tetragonal ZrMgN₂ (space group I4₁/amd), (001) face, outermost layer N, subsurface MgZr by r2SCAN → surface energy σ 1.3 J/m2
tetragonal V₅SiC₂ (space group I4/mcm), (101) face, outermost layer half a plane of V, subsurface V and C by r2SCAN → work function φ 3.6 eV
orthorhombic ordered In₀.₅Ga₀.₅N (space group Pmc2₁), substitutional iron impurity at the gallium site (FeGa), reservoirs: phases into which the host would decompose by r²SCAN with HSE06 band edges → ΔH_f (E_F = E_VBM + E_g/2) 0.39 eV
triclinic Mg₇Cu₂O₉ (space group P-1), (12-2) face, outermost layer Mg7Cu2O9, subsurface Mg7Cu2O9, from the bulk band edges by r2SCAN → ionisation energy 4.0 eV
monoclinic HfIn₂I₄Cl₂ (space group C2/m) by r²SCAN+rVV10 → atomic volume 35 Å³ per atom
orthorhombic Rb₆Si₁₀O₂₃ (space group Amm2) by r2SCAN → atomic volume 16 Å³ per atom [lab value: volume = 15.73 Å³/atom (diffraction)]
wurtzite CdSe (space group P6₃mc), cadmium vacancy hopping, ion charge: 2, path: the easiest by r²SCAN+rVV10 on a learned potential's paths → migration barrier 0.90 eV
tetragonal Mo₃Y₂O₁₂ (space group P-42₁m), substitutional fluorine impurity at the oxygen site (FO), Wyck. 8f, x/a = 0.04, y/b = 0.81, z/c = 0.1 by r²SCAN with HSE06 band edges → E_ZPL (hole capture, initial charge 0) 4.20 eV, relaxation energy E_rel (hole capture, initial charge 0) 1.13 eV, mean phonon energy E_ph for capture of a hole by the 0 charge state 86 meV, Huang–Rhys factor S (lower bound, hole capture, q = 0) 13.2, classical barrier ΔE_b for non-radiative hole capture in the 0 charge state 2.08 eV, emission maximum assuming radiative hole capture by a center of charge 0 3.07 eV
alpha-FeNaO₂, (10-14) face, outermost layer O, subsurface NaFe by r²SCAN+U → vertical relaxation of surface oxygen (negative towards the centre of the slab) -0.02 Å
monoclinic LaSbO₄ (space group P2₁/c), substitutional europium impurity at the lanthanum site (EuLa), growth conditions most conducive to defect formation by r²SCAN with HSE06 band edges → ΔH_f (E_F = E_VBM + E_g/2) 0.28 eV
Ba2Zn3As2O2 (space group I4/mmm), (105) surface, ending in half a plane of O over Zn by r2SCAN → occupied surface-state level above the bulk VBM 0.17 eV, direction-averaged surface stress (tensile positive) 0.0 N/m
trigonal MgCa₂O₃ (space group P-3m1), substitutional lithium impurity at the magnesium site (LiMg), growth conditions most conducive to defect formation by r²SCAN with HSE06 band edges (remark: further charges may be stable) → ΔH_f (E_F = E_VBM + E_g/2) -0.66 eV
hexagonal MgCN₂ (space group P6₃/mmc), electron self-trapping by r2SCAN → trapping energy 0.70 eV, depth of the level below the bottom of the conduction band 3.03 eV, strain energy of the distorted lattice 2.33 eV
orthorhombic BaSbO₄B (space group Pnma), substitutional fluorine impurity at the oxygen site (FO), Wyckoff position 4c at (0.41, 0.25, 0.58), growth conditions giving the defect its lowest formation energy by r²SCAN with HSE06 band edges → charge-state +1 formation energy (E_F at the VB maximum) -1.69 eV, charge-state 0 formation energy (E_F at the VB maximum) 1.63 eV, charge-state -1 formation energy (E_F at the VB maximum) 4.58 eV
orthorhombic MnP (space group Pnma), (101) surface, ending in P over P and 2 Mn by r2SCAN → surface energy σ 1.2 J/m2
c-Si, zinc-vacancy complex (VSi–ZnSi) by HSE06 (remark: another spin is within 0.1 eV) → total spin moment for q = -2 2 μB
C32H28MnO10 (space group P-1) by r²SCAN+rVV10 → net magnetic moment μ 0.0 μB/atom
hexagonal La2O3 (space group P-3m1), vacancy of O next to interstitial H by HSE06 (remark: the atom fills the vacancy) → E_bind (positive means attraction) for V_O²⁺ + Hᵢ⁻ ⇌ (V_O–Hᵢ)⁺ 1.69 eV
YAG (Al₅Y₃O₁₂), substitutional chromium impurity at the aluminum site (CrAl), Wyck. 16a, frac. coords. 0 0 0 by r²SCAN with HSE06 band edges → ZPL position for electron capture by a center of charge +1 4.21 eV, relaxation energy for electron capture in charge state +1 0.98 eV, mean phonon energy of the q → q − 1 electron-capture transition with q = +1 86 meV, lower limit on the Huang–Rhys factor for electron capture by a center of charge +1 11.4, classical CC-diagram barrier to nonradiative electron trapping by a defect of charge +1 2.65 eV, luminescence peak if a centre of charge +1 captures an electron radiatively 3.22 eV
cubic Y₂O₃, substitutional germanium impurity at the yttrium site (GeY) by HSE06 (remark: some electrons of Ge_Y(-2) may be the host's own) → charge-state transition level (-/2-) referenced to the VBM 5.15 eV, charge-state transition level (-/2-) under the CBM 0.51 eV
tetragonal NbLaO₄, lanthanum-on-niobium antisite defect (LaNb) by HSE06 → charge-state transition level (0/2-) referenced to the VBM 1.43 eV, charge-state transition level (0/2-) under the CBM 4.34 eV
polar orthorhombic ZrO₂, substitutional tungsten impurity at the zirconium site (WZr) by HSE06 (remark: further charges may be stable) → charge-state transition level (2+/+) referenced to the VBM 2.95 eV, charge-state transition level (2+/+) under the CBM 2.55 eV, charge-state transition level (+/0) referenced to the VBM 3.33 eV, charge-state transition level (+/0) under the CBM 2.17 eV, charge-state transition level (0/-) referenced to the VBM 4.59 eV, charge-state transition level (0/-) under the CBM 0.92 eV
orthorhombic SnAg₂Se₃ (space group Imm2), hydrogen interstitial (Hᵢ) by r²SCAN+rVV10 with HSE06 band edges → charge-state transition level (+/0) referenced to the VBM 0.05 eV, charge-state transition level (+/0) under the CBM 0.06 eV
monoclinic C₁₄H₈Cl₄K₂O₅ (space group C2/c) by HSE06 → computed E_g (monolayer) 4.76 eV
alpha-quartz SiO2 (space group P3221), Hf on Si's site next to interstitial O by HSE06 (remark: Hf_Si–O_i(+1) is lower with its parts further apart) → E_bind (positive means attraction) for Hf_Si⁰ + Oᵢ⁺ ⇌ (Hf_Si–Oᵢ)⁺ 0.63 eV
monoclinic ZnAs₂, (001) face, outermost layer ZnAs, subsurface ZnAs and 2 As by r2SCAN → direction-averaged surface stress (tensile positive) 1.6 N/m
orthorhombic Cs₂Te₂ (space group Pbam), substitutional fluorine impurity at the tellurium site (FTe) by r²SCAN+rVV10 with HSE06 band edges → charge-state transition level (0/-) referenced to the VBM 0.79 eV, charge-state transition level (0/-) under the CBM 1.04 eV
monoclinic SmRb₃P₂S₈ (space group P2₁), (10-2) face, outermost layer Rb, subsurface 2 S, S (out of PS₂), Rb, PS (out of PS₂) and P by r²SCAN+rVV10 (remark: 4f levels left out) → occupied surface-state level above the bulk VBM 0.16 eV, direction-averaged surface stress (tensile positive) 0.1 N/m
trigonal Sn₂Ti₆O (space group P-3m1), (0001) face, outermost layer Sn, subsurface 3 Ti by r2SCAN → work function φ 4.2 eV
cubic ordered GaAs₀.₂₅P₀.₇₅ (space group P-43m), phosphorus self-interstitial (Pᵢ), growth conditions most conducive to defect formation by r²SCAN with HSE06 band edges → charge-state +3 formation energy (E_F at the VB maximum) 3.61 eV, charge-state +2 formation energy (E_F at the VB maximum) 3.33 eV, charge-state +1 formation energy (E_F at the VB maximum) 2.96 eV, charge-state 0 formation energy (E_F at the VB maximum) 3.59 eV, charge-state -1 formation energy (E_F at the VB maximum) 4.61 eV
beta-Si3N4 (space group P63/m), C on Si's site next to P on Si's site by PBE0 → E_bind (positive means attraction) for C_Si⁰ + P_Si⁺ ⇌ (C_Si–P_Si)⁺ 0.35 eV, E_bind (positive means attraction) for C_Si⁻ + P_Si⁺ ⇌ (C_Si–P_Si)⁰ 1.60 eV, E_bind (positive means attraction) for C_Si⁰ + P_Si⁻ ⇌ (C_Si–P_Si)⁻ 1.50 eV, E_bind (positive means attraction) for C_Si²⁻ + P_Si⁻ ⇌ (C_Si–P_Si)³⁻ 0.86 eV
orthorhombic Ti₂Ca₃O₇ (space group Cmc2₁) by r2SCAN → shortest Ti–O distance 1.92 Å, shortest Ca–O distance 2.28 Å